Computed values

Calculations on Al2Se3 in R3m with r²SCAN+rVV10 yield a net magnetization of 0.00 Bohr magnetons per atom.

With r2SCAN meta-GGA, we obtain for LiO$_3$ in Imm2 an E$_f$ of -0.66 eV/atom.

Calculations on Al2RuO5 in C2/c with r2SCAN meta-GGA yield an E$_f$ of -2.46 eV/atom.

With r²SCAN+U, we obtain for Li$_4$SrLa$_{15}$Co$_4$O$_{32}$ in C2 a bulk modulus B of 145 GPa.

Calculations on MgNpRuO$_6$ in P-1 with r2SCAN meta-GGA yield a maximum on-site magnetic moment of 1.03 Bohr magnetons and a saturation magnetisation μ_0M_s of 0.00 T.

Calculations on Co$_2$SiO$_4$ in I-42d with r2SCAN meta-GGA yield a volume of 11.4 Å^3/atom. Experimentally, Co2SiO4 (Pnma) has a volume of 10.57 Å³/atom (diffraction).

With HSE06 hybrid DFT, we obtain for Ga$_2$IrO$_6$ in C2 a volume of 10.2 Å^3/atom.

Calculations on CsPtGe in Cmce with r2SCAN meta-GGA yield an E$_f$ of -0.47 eV/atom.

Calculations on Mg$_2$Ti$_3$O$_8$ in P6$_3$mc with r2SCAN meta-GGA yield a modulus of rigidity of 70 GPa and a Young's modulus (Y) of 181 GPa.

Calculations on InTaS$_4$ in P2/c with r²SCAN+rVV10 yield a calculated band-gap energy of 0.82 eV.

With r2SCAN meta-GGA, we obtain for BaMnTaN3 in Pna21 an E$_f$ of -1.12 eV/atom.

With r2SCAN meta-GGA, we obtain for Ni$_2$Pt$_3$ in Immm a modulus of rigidity of 93 GPa and a Young's modulus (Y) of 246 GPa.

With r²SCAN+rVV10, we obtain for GaNbTe3 in C2/m a net magnetization of 0.00 Bohr magnetons per atom.

Calculations on LaN4ScSr3 in #1 with r2SCAN meta-GGA yield a calculated band-gap energy of 1.09 eV.

Calculations on cubic NiS$_2$ with r²SCAN+rVV10 yield an E$_f$ of -0.46 eV/atom. As measured, it has a formation enthalpy of -131.38 kJ/mol (cubic, 298.15 K).

With r2SCAN meta-GGA, we obtain for the (100) surface of LuTaRu4Sn2 in P4/mmm a surface energy of 2.08 J m⁻².

Calculations on Nb$_6$CrGa$_3$N$_2$ in R32 with r2SCAN meta-GGA yield a volume of 14.3 Å^3/atom.

Calculations on YThFe$_2$Rh$_2$GeSi$_3$ in P4mm with r2SCAN meta-GGA yield a maximum on-site magnetic moment of 2.77 Bohr magnetons, a saturation magnetisation μ_0M_s of 0.38 T, a magnitude of the spin polarisation P at the Fermi energy of 8 % and an E(lowest non-FM order) − E(FM) of 5 meV per magnetic atom.

With r²SCAN+rVV10, we obtain for IrTaO$_5$ in P2$_1$/c a volumetric mass density of 9.66 g cm⁻³, an energy above the convex hull of competing phases of 51 meV atom⁻¹, a cohesion energy of 6.25 eV/atom and a density of states at the Fermi level of 0.21 per eV per atom.

With r2SCAN meta-GGA, we obtain for BeB$_2$O$_4$ in I-42d a calculated smallest direct band-gap energy E$_g$,dir of 8.70 eV.

Calculations on In$_2$SbTe$_2$ in P-3m1 with r²SCAN+rVV10 yield an E$_f$ of -0.23 eV/atom.

With r2SCAN meta-GGA, we obtain for TiNi$_9$Si$_2$ in P4/mmm a net magnetization of 0.00 Bohr magnetons per atom.

With r²SCAN+rVV10, we obtain for ScAs$_3$S$_6$ in P1 a volumetric mass density of 3.10 g cm⁻³, an energy above the convex hull of competing phases of 51 meV atom⁻¹, a cohesion energy of 3.82 eV/atom and a density of states at the Fermi level of 0.04 per eV per atom.

With r2SCAN meta-GGA, we obtain for Sc4GeSe3 in I4/mmm an E$_f$ of -1.67 eV/atom.

With r2SCAN meta-GGA, we obtain for Nd$_2$PdPb in Pm a volumetric mass density of 9.04 g cm⁻³, an energy above the convex hull of competing phases of 50 meV atom⁻¹ and a density of states at the Fermi level of 0.64 per eV per atom.

With r²SCAN+U, we obtain for MgMn$_5$Cr(PO$_4$)$_6$ in P1 a calculated band-gap energy of 1.03 eV.

With HSE06 hybrid DFT, we obtain for double perovskite Ca$_2$ScNbO$_6$ a calculated smallest direct band-gap energy E$_g$,dir of 4.91 eV.

Calculations on CoPd2ZrO6 in P-1 with r²SCAN+U yield an E$_f$ of -1.70 eV/atom.

With r²SCAN+rVV10, we obtain for TiPt3Sb5 in P1 an E$_f$ of -0.52 eV/atom.

With r2SCAN meta-GGA, we obtain for MnFe$_6$H in I4/mmm a volumetric mass density of 7.51 g cm⁻³, an energy above the convex hull of competing phases of 51 meV atom⁻¹, a cohesion energy of 4.16 eV/atom and a density of states at the Fermi level of 0.65 per eV per atom.

With r2SCAN meta-GGA, we obtain for Cu$_2$GeO$_5$ in Pm a volume of 11.2 Å^3/atom.

With rev-vdW-DF2, we obtain for LuOCl in P4/nmm a calculated smallest direct band-gap energy E$_g$,dir of 4.97 eV.